ZrIrAs (P4/nmm, #129) by DFT (r2SCAN) => formation energy per atom -0.60 eV/atom
Y2PdMn3Al4 (P-4m2) by DFT (r2SCAN) => formation energy per atom -0.39 eV/atom
SrZn₂Te₃ (P3̄m1, #164) by PET-OMat-S (machine-learned potential) => formation energy per atom -0.60 eV/atom
Pt₂ZnGa₂ (P3̄m1, #164) by DFT (PBEsol) => formation energy per atom -0.57 eV/atom
Pt₅Ni₄Au (P4/mmm, #123) by DFT (PBEsol) => formation energy per atom -0.05 eV/atom
Cu₂HgAl₂S₅ (Cm, #8), Cm-ordered, unlike-pair fraction 53% by MACE-MPA-0 (machine-learned potential) => formation energy per atom -0.61 eV/atom
VIrSe4 (C2/m) by rev-vdW-DF2 => formation energy per atom -0.41 eV/atom
LaPdIn2Si (I4mm) by hybrid DFT (HSE06) (remark: doubtful: it includes the strain energy of another functional's geometry) => formation energy per atom -0.76 eV/atom
TiPdNiAl (P6̄m2, #187) by RPA@r²SCAN => formation energy per atom -0.58 eV/atom
MgHg₂Zn₂Se₅ (C222₁, #20) by DFT (LDA) (remark: doubtful: it includes the strain energy of another functional's geometry) => formation energy per atom -0.57 eV/atom
NbMoB (Cmcm, #63) by BLYP (remark: doubtful: it includes the strain energy of another functional's geometry) => formation energy per atom -0.38 eV/atom
C8H6N2O2Te4 (P-1) by rVV10 => formation energy per atom -0.01 eV/atom
In₄Sn₄SbP₃ (P4̄3m, #215) by DFT (r2SCAN) => formation energy per atom 0.37 eV/atom
TlSbTe₂ (R3m, #160) by PET-OMat-S (machine-learned potential) => formation energy per atom -0.23 eV/atom
LiAuZn2Ge (I4mm) by PET-OMat-S (machine-learned potential) => formation energy per atom -0.20 eV/atom
AgCd₂AlS₄ (I4̄2m, #121) by DFT (PBEsol) => formation energy per atom -0.69 eV/atom
Sn2VMo2S10 (P-3m1) by hybrid DFT (HSE06) (remark: doubtful: it includes the strain energy of another functional's geometry) => formation energy per atom -0.49 eV/atom
Ta2TiGe3C6 (P3m1) by hybrid DFT (HSE06) => formation energy per atom 0.22 eV/atom
In₃Ga₂As₂Sb₃ (C2, #5) by PET-MAD-S 1.6 (machine-learned potential) => formation energy per atom -0.29 eV/atom
TiMo₂SiN₂ (P4mm, #99) by hybrid DFT (HSE06) (remark: doubtful: it includes the strain energy of another functional's geometry) => formation energy per atom -0.19 eV/atom
PtNi (R3̄m, #166), ferromagnetic by DFT (LDA) => formation energy per atom -0.01 eV/atom [expt.: PtNi (P4/mmm): formation enthalpy = -19 kJ/mol, or -0.096 eV/atom (298 K, calorimetry)]
V₄SnC₂Se (P6̄m2, #187) by rMS-RPBEl => formation energy per atom -0.47 eV/atom
Pd5Al (Cmmm) by hybrid DFT (HSE06) => formation energy per atom -0.56 eV/atom
HfTaSi₃C₅ (Cm, #8) by DFT (PBEsol) => formation energy per atom -0.02 eV/atom
Sc₃Ag₃VTe₈ (R3̄m, #166) by DFT (r2SCAN) => formation energy per atom -0.78 eV/atom
TlInO₂ (Ima2, #46) by DFT (r2SCAN) => formation energy per atom -1.31 eV/atom
YNiMn (Pmma, #51) by WC (remark: doubtful: it includes the strain energy of another functional's geometry) => formation energy per atom -0.04 eV/atom
ZrTiSi (Pnma, #62) by DFT (PBEsol) => formation energy per atom -0.81 eV/atom
K₄Mg₂SnSi (Amm2, #38) by PBEsol+D3(BJ) => formation energy per atom -0.12 eV/atom
P2Se3S (Cm) by DFT (LDA) (remark: doubtful: it includes the strain energy of another functional's geometry) => formation energy per atom -0.01 eV/atom
TiCoIrAg (P4₂22, #93) by N12 (remark: doubtful: it includes the strain energy of another functional's geometry) => formation energy per atom -0.11 eV/atom
Mg2Hg2S3Se (R3m) by PBEsol+D3 (remark: doubtful: it includes the strain energy of another functional's geometry) => formation energy per atom -0.83 eV/atom